DFT results

Within HSE06, GaTl2Cs3O6 (C2/m) (biaxial ε∥ = +1.5%, (010) plane) is found to have a theoretical smallest valence-to-conduction band gap at the same k-point of 2.476 eV, an E(ε) − E(0) of 2.427 meV per atom and an average in-plane normal stress (+ tensile, − compressive) of 1.671 GPa.

Pt2SnHfS8 (P2/m) was studied in HSE06+D3(BJ), where its theoretical smallest valence-to-conduction band gap at the same k-point equals 1.712 eV.

Within PBEsol, CuK5O2Te (P4/mmm) is found to have a theoretical smallest valence-to-conduction band gap at the same k-point of 1.170 eV.

4H-SnS2 (at 8 gigapascals) was studied in rev-vdW-DF2, where its theoretical smallest valence-to-conduction band gap at the same k-point equals 1.062 eV. Measurements on SnS2 (P-3m1) at ambient pressure find a smallest direct gap of 2.88 eV (optical measurement).

Within PBEsol+D3(BJ), CdCu2SiTe4 (Ama2) is found to have a theoretical smallest valence-to-conduction band gap at the same k-point of 0.361 eV.

Within r2SCAN+D3(BJ), C3H6Cl6Si3 (P-1) (at 0.5 gigapascals) is found to have a theoretical smallest valence-to-conduction band gap at the same k-point of 5.894 eV.

Within HSE06, ZnCsP (P-6m2) is found to have a theoretical smallest valence-to-conduction band gap at the same k-point of 1.510 eV, an isotropic shear modulus μ (Hill approximation) of 24.18 GPa, a Young's modulus (Voigt–Reuss–Hill average) of 59.25 GPa, an elastic constant C11 of 96.06 GPa, an elastic constant C12 of 27.35 GPa and an elastic constant C13 of 7.70 GPa.

C11H13ClN2O (P-1) (+1% strain applied along the [100] axis) was studied in B3PW91, where its theoretical smallest valence-to-conduction band gap at the same k-point equals 4.579 eV.